Computed values

compound; symmetry; system; measured; theory; remark; result
FeNiHf2O6; R3; +4.5% biaxial strain in the (0001) plane; -; SevenNet-0 (machine-learned potential); -; "energy relative to the unstrained structure 37.80 meV atom⁻¹; average in-plane normal stress (+ tensile, − compressive) 11.63 GPa"
Pt4SSe3Te4; P3m1, #156; -1% [0001] uniaxial strain; -; PBE+D3(BJ); -; mean atomic volume 21 Å3/atom
O6PbSnTiZr; Imm2, #44; (001) plane strained biaxially by +1.2%; -; GGA-PBEsol; -; "hole conductivity effective mass (directional harmonic mean) 0.570 m_0; energy relative to the unstrained structure 2.141 meV atom⁻¹; average in-plane normal stress (+ tensile, − compressive) 2.325 GPa"
LuAlO3; R32; on the lattice of InAlO3; -; GGA-PBE; -; "nearest-neighbor distance averaged over all atoms 1.993 angstrom; average of the 6 shortest interatomic distances from the Lu site 2.201 angstrom"
AlInSb2; F-43m, #216; -; -; SCAN; doubtful: it includes the strain energy of another functional's geometry; ΔE vs. P-4m2 order 6.391 meV atom⁻¹
matlockite-type BaBrF; -; -; band gap 8.3 eV (excitation spectrum threshold); PBE0; -; calculated minimum direct band gap 6.764 eV
MoSeTe; -; sheet; -; GGA-PBEsol; without LO-TO splitting; highest Γ-point phonon frequency 326 cm^-1
CuV2S4; Fd-3m; at 6 GPa; -; r²SCAN; -; magnetization M 0.4 Bohr magnetons per atom
PrCr2Al9; P6/mmm; -; -; GGA-PBE; -; mean atomic volume 18 Å3/atom
GeS4Sn; -; 2D form, fixed GeSnSe4 cell; -; GGA-PBE; -; ionization energy 6.8 eV
Al2CaO6Ti; R32, #155; -; -; HSE; -; calculated energy band gap 3.5 eV
GaGeInTe4; I-4m2, #119; -; -; GGA-PBEsol; -; "mass density 6.468 g/cm^3; nearest-neighbor distance averaged over all atoms 2.825 angstrom; a-axis length 5.848 angstrom; lattice constant c 11.52 angstrom; average of the 6 shortest interatomic distances from the Ga site 2.876 angstrom"
CoMg3O8Si2; Imma, #74; -; -; PBE+U; -; calculated lowest unoccupied minus highest occupied band energy on the Brillouin-zone sampling grid (can exceed the band gap, 0 if smaller than 0.1 eV) 2.71 eV
MoReS8Sn2; Pmm2, #25; +1% [001] uniaxial strain; -; rev-vdW-DF2; -; "longest Re bond length in the first coordination shell 2.411 angstrom; average Poisson strain -0.212 %"
HfTa2C3; I4/mmm; -; -; GGA-PBEsol; -; E_form -0.8 eV per atom
CuGaSe4Zn2; R3m, #160; (0001) plane strained biaxially by +2%; -; DFT-LDA; -; "density of states within about 0.2 eV of the Fermi energy 0.245 states/eV per atom; energy relative to the unstrained structure 7.054 meV atom⁻¹; average in-plane normal stress (+ tensile, − compressive) 2.522 GPa"
Se5Te4; P1, #1; P1-ordered, unlike-pair fraction 22%; -; GGA-PBE; doubtful: it includes the strain energy of another functional's geometry; E_form 0.0 eV per atom
AlO3Sc; C2/m, #12; -3% [010] uniaxial strain; -; WC; -; calculated energy band gap 3.8 eV
CoMnPd3Pt3; P-4m2, #115; -; -; DFT-LDA; -; "density of states within about 0.2 eV of the Fermi energy 1.379 states/eV per atom; spin polarization near EF -34.81 %; largest local spin magnetic moment μ_spin 3.639 μ_B"
Ga2Al2PSb3; Pm; -; -; GGA-PBEsol; -; θD from elastic constants 289.0 K
Al5BN6; P3m1, #156; -; -; GGA-PBE; -; mean atomic volume 10 Å3/atom
GeTe; -; 2D form, ε_biax = -1.5% in plane; -; SCAN; -; calculated minimum direct band gap 0.490 eV
BrCl3Mg2; P3m1, #156; -; -; GW (G0W0 from PBE); -; calculated minimum direct band gap 7.005 eV
In2Ga3PSb4; R3m; -; -; WC; -; E_form -0.1 eV per atom
CuO4Zn3; Imm2, #44; -; -; SevenNet-0 (machine-learned potential); doubtful: it relaxed to a cell whose proportions differ from the given one's by over 8%; minimum optical phonon frequency ω_min at the Γ point (imaginary modes negative) 53.13 cm^-1
AgGaO2; P3m1; -; -; MACE-MPA-0 (machine-learned potential); -; "C11 82.84 GPa; C12 97.73 GPa; C13 71.55 GPa; C33 203.4 GPa; C44 6.27 GPa"
AlInO6Zn3; R3m, #160; -; -; LAK; -; mean atomic volume 12 Å3/atom
wurtzite CdTe; P63mc, #186; -; CdTe (P63mc): band gap 1.47 eV (film, UV-Vis absorption); HSE06@PBE; -; calculated minimum direct band gap 1.524 eV
AuScZn2; Fm-3m, #225; -; -; GGA-PBEsol; -; E_form -0.5 eV per atom
C2NbSi2Ti3; Pmm2, #25; (010) plane strained biaxially by -0.5%; -; r2SCAN+rVV10; -; density of states within about 0.2 eV of the Fermi energy 0.582 states/eV per atom
Ge2S3Sn; Cm, #8; -; -; PET-OMAD-S (machine-learned potential); doubtful: it relaxed to a cell whose proportions differ from the given one's by over 8%; "arithmetic mean of the Voigt and Reuss shear moduli 24.43 GPa; Young's modulus (Voigt–Reuss–Hill average) 62.01 GPa; Poisson's ratio (Hill) 0.269; isotropic aggregate VP 4.022 km s⁻¹; transverse elastic wave velocity in the polycrystal 2.261 km s⁻¹; θD from elastic constants 272.1 K"
AuCl6Cu5; R3, #146; -; -; GGA-PBE; doubtful: the gap is so narrow that the bands may be inverted; hole conductivity effective mass (directional harmonic mean) 0.682 m_0